orthorhombic Lu₂Co₃Si₅ (space group Ibam, No. 72)
functional: DFT-r2SCAN
volume per atom: 14.1 A^3/atom

2H-AlN, -1.5% isotropic strain within the (0001) plane
functional: MACE-MPA-0 (machine-learned potential)
volume per atom: 10.5 A^3/atom
measured: unstrained AlN (P63mc): volume 10.43 Å³/atom (diffraction)

trigonal HgZnSTe (space group P3m1, No. 156), +1.5% isotropic strain within the (0001) plane
functional: Stillinger-Weber (force field)
volume per atom: 27.1 A^3/atom

trigonal CdGeN₂ (space group P3m1, No. 156), +2% isotropic strain within the (10-10) plane
functional: MACE-MPA-0 (machine-learned potential)
volume per atom: 14.3 A^3/atom

orthorhombic La₃CoNi₂Hg (space group Cmcm, No. 63)
functional: DFT-PBE
volume per atom: 22.2 A^3/atom

Ca2ZrSnO6 (space group Pmm2)
functional: DFT-PBEsol
volume per atom: 13.7 A^3/atom

4H-SiC (space group P63mc)
functional: CHGNet 0.3.0 (machine-learned potential)
volume per atom: 10.5 A^3/atom
measured: SiC (R3m): volume 10.33 Å³/atom (diffraction)

tetragonal SnTi₃Te₈ (space group P-4, No. 81)
functional: DFT-PBEsol
volume per atom: 27.3 A^3/atom